Calculated properties

1. monoclinic NiAlO(AsO₄) (space group No. 15): r²SCAN+U volume per atom 11 A^3/atom
2. tetragonal NbWC (space group No. 129): r²SCAN volume per atom 13 A^3/atom
3. rhombohedral BiInSe₃ (space group No. 160): r²SCAN+rVV10 volume per atom 27 A^3/atom
4. tetragonal CaUB₄C₄ (space group No. 128): r²SCAN volume per atom 11 A^3/atom
5. triclinic Zn₈Ga₄TaSb₃N₁₆ (space group No. 1): HSEsol volume per atom 12 A^3/atom
6. orthorhombic TlErZnS₃ (space group No. 63): r²SCAN+rVV10 volume per atom 24 A^3/atom
7. Hf2Ta4C5 (space group C2/m): r²SCAN volume per atom 12 A^3/atom
8. tetragonal CsLa₄Ni₉ZnGe₁₀ (space group No. 119): r²SCAN volume per atom 19 A^3/atom
9. orthorhombic UOF₄ (space group No. 36): HSE06+D3 volume per atom 17 A^3/atom; vs observed: UOF4 (R3m): volume 15.56 Å³/atom (diffraction)
10. hexagonal YAlO₃: r²SCAN volume per atom 12 A^3/atom; vs observed: volume 12.34 Å³/atom (diffraction)
11. AlZr3Si2Se3 (space group P-4m2): r²SCAN volume per atom 19 A^3/atom
12. cubic Ba₂AlTaO₆ (space group No. 225): r²SCAN+rVV10 volume per atom 13 A^3/atom
13. tetragonal LiMgTaO₄ (space group No. 91): r²SCAN volume per atom 11 A^3/atom
14. orthorhombic Sr₅NiPd₂Zn₂ (space group No. 63): r²SCAN volume per atom 29 A^3/atom
15. triclinic Cs₃Mo₃(PO₄)(SO₄)₅ (space group No. 1): r²SCAN+U volume per atom 16 A^3/atom
16. tetragonal CsRu₄Ga₂Sb₂ (space group No. 123): GGA-PBEsol volume per atom 21 A^3/atom
17. trigonal La₇Ti₈Sb₈O₄₅(BO₃) (space group No. 143): r²SCAN volume per atom 14 A^3/atom
18. monoclinic Ga₃AlN₄ (space group No. 6): r²SCAN volume per atom 11 A^3/atom
19. orthorhombic La₂ThTe₃ (space group No. 71): r²SCAN volume per atom 33 A^3/atom
20. ScTiTa2C3N (space group P4/nmm): r²SCAN volume per atom 11 A^3/atom
21. BaMg2Sb2 (space group P-3m1): r²SCAN+rVV10 volume per atom 32 A^3/atom; vs observed: volume 31.92 Å³/atom (diffraction)
22. monoclinic Mg₂As₂O₇ (space group No. 14): r²SCAN volume per atom 12 A^3/atom; vs observed: Mg2As2O7 (C2/m): volume 11.77 Å³/atom (diffraction)
23. trigonal InGaSeS₂ (space group No. 164): HSE06+D3 volume per atom 23 A^3/atom
24. CsPt3O6 (space group Cmcm): r²SCAN volume per atom 18 A^3/atom